At the optB88-vdW level, TiMoGe2 in P-6m2 shows a mean density of states in a window of roughly ±0.2 eV centred on EF of 0.642 states/eV per atom and a mean carrier speed at the Fermi energy of 3.422 10⁵ m/s.
At the HSE06 level, SrPbNd4O8 in Amm2 (+3% biaxial strain in the (010) plane) shows a calculated electronic band gap of 4.17 eV.
According to LAK, MgLa2O4 in I4/mmm, tetragonal (+1.6% (001) biaxial strain) (remark: doubtful) has a harmonic average of the effective mass of holes over crystal directions of 2.364 m0.
According to PBEsol, LiCrS2 in C2/m, monoclinic (ε_[001] = -0.5%, uniaxial) has a magnetic moment per atom of 0.00 Bohr magnetons per atom.
According to PET-OMat-S (machine-learned potential), RuCo3Si8 in Cmmm, orthorhombic (under an applied pressure of 10 GPa) has a V/N of 12.8 Å³ per atom.
According to PBE, HLuO2 in Pa-3, cubic (at the lattice parameters of HInO2) has a calculated electronic band gap of 5.21 eV.
At the PBEsol level, Al5BN3P3 in Cm, monoclinic shows a mean density of states in a window of roughly ±0.4 eV centred on EF of 0.069 states/eV per atom.
According to r2SCAN, HfZr3Se8 in Pmmm, orthorhombic (remark: doubtful) has a mean density of states in a window of roughly ±0.4 eV centred on EF of 0.286 states/eV per atom.
At the PBEsol level, ZrMoN2 in P-6m2 (+4.5% shear strain between [1-100] and [11-20]) shows an average nearest-neighbor distance of 2.161 angstrom, a distance from molybdenum to the closest atom in its first coordination shell of 2.122 angstrom and a maximum distance from Mo to its first-shell neighbors of 2.164 angstrom.
At the r2SCAN level, TlPbV2F9 in C2/c shows a magnetic moment per atom of 0.00 Bohr magnetons per atom.
At the PBE+D3 level, BiLuO3 in P3m1, trigonal shows an average electron effective mass of 0.34 m0.
At the SevenNet-l3i5 (machine-learned potential) level, Pb2SSe in R-3m, rhombohedral (initial space group Cm) shows an E_form of -0.55 eV per atom.
At the GFN1-xTB (tight binding) level, dhcp Ag (-1.2% (0001) biaxial strain) shows a V/N of 18.7 Å³ per atom. Experimentally, unstrained Ag (P63/mmc) has a volume of 18.04 Å³/atom (diffraction).
According to r2SCAN, Mg3ZnO4 in Pm-3m, cubic (under an applied pressure of 5 GPa) has a lowest optical phonon frequency at Γ (imaginary shown as negative) of 196.8 cm^-1 and a relative permittivity εr (electronic contribution, averaged over directions) of 3.399.
At the rVV10 level, TaWO4 in P-6m2 (+1.5% biaxial strain in the (0001) plane) shows a mean density of states in a window of roughly ±0.2 eV centred on EF of 0.498 states/eV per atom and an average in-plane stress (σxx + σyy)/2 (tensile > 0) of 8.521 GPa.
According to GFN1-xTB (tight binding), SnGe15 in P3m1, trigonal has a V/N of 24.8 Å³ per atom.
At the LDA level, ZrTe2 in P-3m1, trigonal (+0.75% (0001) biaxial strain) (remark: without LO-TO splitting) shows an ω_max(Γ) of 220 cm^-1.
At the r2SCAN level, WPBr in P-6m2, hexagonal shows a mean density of states in a window of roughly ±0.2 eV centred on EF of 0.910 states/eV per atom.
At the PBEsol level, ZrO2 in P4_2/nmc, tetragonal (+1.2% (001) biaxial strain) shows a lattice constant a of 3.628 angstrom, a c of 5.154 angstrom, a calculated density of 6.033 g/cm^3, an average nearest-neighbor distance of 2.085 angstrom, a distance from oxygen to the closest atom in its first coordination shell of 2.085 angstrom and a maximum distance from O to its first-shell neighbors of 2.085 angstrom. When unstrained ZrO2 (tetragonal, P42/nmc) is measured, a = 5.11 Å (face-centred fluorite-type cell) and the density is 6.1 g/cm³.
At the PBEsol level, LiBiO3 in R-3c, rhombohedral (remark: doubtful) shows a harmonic average of the effective mass of holes over crystal directions of 2.625 m0.
According to PBE, a two-dimensional structure of WMoO6 (+3% in-plane biaxial strain) (remark: doubtful) has a maximum distance from O to its first-shell neighbors of 2.204 angstrom.
According to PBE+SOC, rock salt GeS in Fm-3m, cubic (remark: doubtful: the gap is so narrow that the bands may be crossed or inverted) has a calculated electronic band gap of 0.07 eV. When GeS (Pnma) is measured, the band gap is 1.59 eV (single crystal, room-temperature absorption).
According to SevenNet-0 (machine-learned potential), CaGeCO in R3m (remark: doubtful: it relaxed to a cell whose proportions differ from the given one's by over 8%) has an E_form of -0.14 eV per atom.
According to PET-OMAD-S (machine-learned potential), RhCu3 in Cmmm (-0.75% biaxial strain in the (001) plane) has a V/N of 11.9 Å³ per atom.
At the HSE06@PBE level, NaCl-type SrO shows a calculated smallest direct gap of 5.135 eV. As measured, SrO (Fm-3m) has a smallest direct gap of 5.79 eV (NaCl structure, 2 K, at X).
According to LDA, wurtzite ZnTe (-1.5% (0001) biaxial strain) (remark: doubtful: it includes the strain energy of another functional's geometry) has a total energy per atom referenced to zero strain of -2.614 meV per atom.
At the SevenNet-l3i5 (machine-learned potential) level, Ti2NbCP2 in P3m1, trigonal shows a G_Hill of 69.49 GPa, a Young's modulus E in the Hill approximation of 182.5 GPa, an elastic modulus C11 of 238.2 GPa, an elastic modulus C12 of 84.33 GPa, an elastic modulus C13 of 148.6 GPa and an elastic modulus C33 of 248.2 GPa.
At the HSE06@PBE level, β-CsCl (under an applied pressure of 1 GPa) shows a calculated electronic band gap of 6.30 eV. In experiments on CsCl (Pm-3m) at ambient pressure, the band gap is 8.3 eV.
At the LDA level, NiSi3P4 in I-42m, tetragonal shows a lattice constant a of 5.141 angstrom, a c of 10.31 angstrom, a calculated density of 3.252 g/cm^3, an average nearest-neighbor distance of 2.179 angstrom, a distance from nickel to the closest atom in its first coordination shell of 2.129 angstrom and a maximum distance from Ni to its first-shell neighbors of 2.129 angstrom. Experimentally, it has a = 5.16, c = 10.35 Å.
At the r2SCAN level, HfTi5C3N3 in Cm shows a V/N of 10.2 Å³ per atom.
According to GFN1-xTB (tight binding), CoNi4Si10 in Immm (+1% uniaxial strain along [001]) has a V/N of 14.6 Å³ per atom.
At the r2SCAN level, BaSnF6 in R-3 (-0.75% biaxial strain in the (0001) plane) shows an average electron effective mass of 0.65 m0.